Computed values

α-Sn [Fd-3m] was studied in DFT-LDA, where its mean atomic volume equals 34.3 Å³ per atom. When it is measured, the volume is 34.19 Å³/atom (diffraction).

MgHgSe2 [P3m1] was studied in DFT (PBE), where its effective mass of electrons equals 0.05 mₑ.

trigonal TaSi3C4 [P3m1] was studied in DFT-LDA, where its enthalpy of formation equals -0.05 eV atom⁻¹.

rhombohedral GeSi7 [R3m] was studied in GFN1-xTB (tight binding), where its mean atomic volume equals 22.2 Å³ per atom.

rhombohedral Al4C3 (under biaxial strain of -1% in the (0001) plane) was studied in DFT (PBEsol), where its G_VRH equals 116.9 GPa, its VRH Young's modulus equals 287.4 GPa, its c11 equals 354.4 GPa, its c12 equals 136.2 GPa and its c13 equals 58.96 GPa.

Within PET-OMAD-S (machine-learned potential), Pb [Fm-3m] is found to have a G_VRH of 8.08 GPa, a VRH Young's modulus of 22.67 GPa, a c11 of 44.46 GPa, a c12 of 36.15 GPa, a c44 of 12.58 GPa and a Hill-averaged Poisson ratio of 0.403. In the lab, it shows a shear modulus of 5.5 GPa (fcc), a Young's modulus of 16 GPa (thin rod), a C11 of 49.66 GPa (fcc, single crystal, 296 K), a C12 of 40.3 GPa (single crystal, 298 K), a C44 of 14.4 GPa (single crystal, 293 K, ultrasonic) and a Poisson's ratio of 0.44 (cast).

rock-salt ZrC [Fm-3m] (at 1.5 GPa) was studied in r2SCAN meta-GGA, where its DOS near E_F (about ±0.2 eV) equals 0.133 states/eV per atom.

rock-salt CaO [Fm-3m] (at 16 GPa) was studied in DFT (PBEsol), where its bulk modulus equals 182 GPa. Experimentally, CaO (lime, Fm-3m) at ambient pressure has a bulk modulus of 105.9 GPa (adiabatic, ultrasonic).

Within DFT-LDA, trigonal Ti4Al2CN [P-3m1] is found to have a mean atomic volume of 12.9 Å³ per atom.

B3 BeTe was studied in DFT (PBEsol), where its average lattice thermal conductivity at 300 K equals 84.58 W m⁻¹ K⁻¹ and its directionally averaged lattice thermal conductivity at 300 K without isotope scattering equals 172.7 W m⁻¹ K⁻¹.

Within PET-OMAD-S (machine-learned potential), trigonal CdSnSeTe [P3m1] is found to have a bulk modulus of 33 GPa.

cubic Mg3ZnO4 [Pm-3m] (under biaxial strain of -1% in the (001) plane) was studied in rigid-ion Morse (force field), where its mean atomic volume equals 9.3 Å³ per atom.